{"compound": "Hf1 Nb1 O8 V2", "space_group": "C2/m", "system": "moments aligned ferromagnetically", "method": "LDA", "mean atomic volume [Å³/atom]": 10.7}
{"compound": "Fe2 O6 Sr3 Zn1", "space_group": "P4/mmm", "method": "SevenNet-l3i5 (machine-learned potential)", "Hill-averaged shear modulus G_H [GPa]": 49.04, "Hill-averaged Young's modulus [GPa]": 125.4, "single-crystal elastic constant C11 [GPa]": 189.8, "single-crystal elastic constant C12 [GPa]": 119.8, "single-crystal elastic constant C13 [GPa]": 33.59, "single-crystal elastic constant C33 [GPa]": 138.7}
{"compound": "zirconium titanate", "space_group": "Cmmm", "system": "-0.8% biaxial strain parallel to (100)", "method": "optB88-vdW", "energy relative to the unstrained structure [meV/atom]": 2.414, "average in-plane stress (tensile positive) [GPa]": -4.159}
{"compound": "Pb1 Si6 Sn1", "space_group": "P-42m", "system": "with the lattice vectors of SnGeSi6", "method": "PBE", "remark": "without LO-TO splitting", "highest-frequency Γ mode without LO–TO splitting [cm⁻¹]": 485}
{"compound": "Al1 B1 N1 P1", "space_group": "R3m", "system": "(0001) in-plane biaxial strain of +2%, no out-of-plane cell relaxation", "method": "PBEsol", "softest optical mode frequency at q = 0 (negative if unstable) [cm⁻¹]": 195.6, "mean electronic dielectric constant ε_∞": 7.328}
{"compound": "Al5 As1 P4", "space_group": "Imm2", "method": "PBEsol", "mean atomic volume [Å³/atom]": 20.9}
{"compound": "Al1 In1 N4 Sc2", "space_group": "P-4m2", "system": "+1.5% biaxial strain parallel to (001)", "method": "PBEsol", "softest optical mode frequency at q = 0 (negative if unstable) [cm⁻¹]": 108.3, "mean electronic dielectric constant ε_∞": 6.562, "polarization-averaged long-wavelength refractive index": 2.562}
{"compound": "K3 Nb1 O8", "space_group": "I-42m", "system": "+3.6% biaxial strain parallel to (100)", "method": "PBEsol", "calculated min. direct gap [eV]": 2.906}
{"compound": "S3 Se1 Ti1 Zr1", "space_group": "P3m1", "method": "LDA", "DOS near E_F (about ±0.2 eV) [states/eV per atom]": 0.203}
{"compound": "NiAs-type barium monoxide", "space_group": "P6_3/mmc", "system": "-0.8% axial strain in the [1-100] direction", "method": "SevenNet-l3i5+D3(BJ) (machine-learned potential)", "energy relative to the unstrained structure [meV/atom]": 0.331, "uniaxial normal stress (compression negative) [GPa]": -0.633}
{"compound": "SrLaZnTaO6", "space_group": "F-43m", "method": "MACE-MPA-0+D3(BJ) (machine-learned potential)", "E_f [eV per atom]": -2.96}
{"compound": "Co1 Ge1 Ni3 Si3", "space_group": "Pm", "method": "LDA", "remark": "doubtful: it includes the strain energy of another functional's geometry", "E_f [eV per atom]": -0.48}
{"compound": "Mg2ZrSiO6", "space_group": "R3", "method": "rigid-ion Morse (force field)", "mean atomic volume [Å³/atom]": 10.5}
{"compound": "Ba1 O6 Sr2 Zn3", "space_group": "C2", "method": "LDA", "E_f [eV per atom]": -2.36}
{"compound": "27R-SiC", "space_group": "R3m", "system": "-0.8% uniaxial strain along [11-20]", "lab value": "unstrained SiC (27-layer polytype, R3m): volume = 10.34 Å³/atom (diffraction)", "method": "PBEsol", "mean atomic volume [Å³/atom]": 10.3}
{"compound": "titanium orthosilicate", "space_group": "Cmmm", "method": "SevenNet-0 (machine-learned potential)", "compression modulus [GPa]": 240}
{"compound": "As3 Ga1 In2", "space_group": "Imm2", "method": "AM05", "calculated band gap [eV]": 0.00}
{"compound": "Cu2 Ni1 Sn1", "space_group": "Amm2", "system": "+1% biaxial strain parallel to (001)", "lab value": "unstrained Cu2 Ni1 Sn1 (Fm-3m): volume = 13.26 Å³/atom (diffraction)", "method": "PBEsol", "mean atomic volume [Å³/atom]": 13.4}
{"compound": "Al2 Ge1 O7 Si1", "space_group": "Cm", "system": "+0.5% biaxial strain parallel to (001)", "method": "HSE06@PBE", "calculated band gap [eV]": 5.31}
{"compound": "Zr5Al2C3", "space_group": "R-3m", "method": "SCAN", "mean atomic volume [Å³/atom]": 16.5}
{"compound": "B3 titanium monocarbide", "method": "r2SCAN", "calculated band gap [eV]": 0.67}
{"compound": "Hf3 S4 Se2", "system": "2D sheet, -0.75% in-plane biaxial strain", "method": "r2SCAN", "remark": "doubtful", "effective mass of electrons [m₀]": 0.41}
{"compound": "Co1 Rh1", "space_group": "P3m1", "system": "-1.2% biaxial strain parallel to (0001)", "method": "PBE", "DOS near E_F (about ±0.2 eV) [states/eV per atom]": 1.216, "mean magnitude of the group velocity on the Fermi surface [10⁵ m/s]": 3.107, "spin polarization around the Fermi energy [%]": -8.84, "maximum atom-resolved spin moment [μ_B]": 1.681}
{"compound": "Cu1 Ga1 O1 Te1", "space_group": "P3m1", "system": "at 4.5 gigapascals", "method": "PBEsol", "mean atomic volume [Å³/atom]": 17.2}